First-principles data

Crystal & Space group & System & observed & Theory & Remark & Mean atomic volume [Å^3/atom] \\
\hline
C4 Si1 Ti1 V2 & P3m1 & - & - & hybrid DFT (HSE06) & - & 11.3 \\
Nb3 W5 & P4/mmm & - & - & hybrid DFT (HSE06) & - & 16.4 \\
Mo4 Nb1 W1 & Cmm2 & - & - & DFT (PBEsol) & - & 15.7 \\
LaPtGe & I41md & - & - & PET-OMat-S (machine-learned potential) & - & 23.4 \\
Ir2 Na1 & Fd$\bar{3}$m & - & - & MS-PBEl & - & 16.7 \\
LuRu & Pm-3m & - & volume = 18.45 Å³/atom (diffraction) & PET-OMAD-S (machine-learned potential) & - & 17.8 \\
CdGeAsSb & Cc & +2% biaxial strain in the (100) plane & - & GAM & - & 31.9 \\
Nb3 Ta2 V1 & R$\bar{3}$m & - & - & PET-OMAD-S (machine-learned potential) & - & 17.2 \\
Cl4 Cs2 I2 Te1 & I4/mmm & under 3 GPa & - & TM & - & 31.1 \\
stannite Cu2CdSnSe4 & I-42m & - & volume = 24.26 Å³/atom (diffraction) & r²SCAN50 & - & 24.4 \\
As3 Hg1 Mg1 P1 Sn2 & P1 & - & - & DFT (PBEsol) & - & 27.0 \\
C1 Cd1 Ti2 & R3m & - & - & hybrid DFT (HSE06) & - & 14.9 \\
Co1 O2 Sr1 & P3$_1$21 & - & - & rigid-ion Morse (force field) & - & 15.6 \\
S1 Zr1 & P4/nmm & +2% equibiaxial strain in (001) & unstrained S1 Zr1 (P4/nmm): volume = 19.88 Å³/atom (diffraction) & DFT (PBEsol) & - & 17.7 \\
Ge3 Y1 & Pm$\bar{3}$m & - & - & DFT (PBEsol) & - & 19.3 \\
Cu1 Li1 Na1 P1 S4 & I$\bar{4}$ & - & - & HSEsol & - & 19.2 \\
Ga6AlAs7 & R3m & - & - & PET-MAD-S 1.6 (machine-learned potential) & - & 22.8 \\
Al2 Cu4 Hf1 Sr1 & P$\bar{6}$m2 & - & - & rVV10 & - & 18.2 \\
As1 K2 Mg2 P1 & P4mm & 1/1 SL & - & PET-OMAD-S (machine-learned potential) & - & 25.4 \\
Nb5 Sn2 W1 & P$\bar{4}$m2 & - & - & PET-OMAD-S (machine-learned potential) & - & 17.9 \\
Ir1 La1 & C2/m & - & - & hybrid DFT (HSE06) & - & 30.8 \\
Ge1 Ni1 Ru1 & P4/nmm & - & - & r²SCAN+rVV10 & - & 13.0 \\
Al1 Fe2 La1 & R$\bar{3}$m & - & - & mBEEF & - & 19.4 \\
ZrW2O8 & P-3m1 & - & ZrW2O8 (P213): volume = 17.44 Å³/atom (diffraction) & rVV10 & doubtful: two programs disagree under rVV10 & 16.1 \\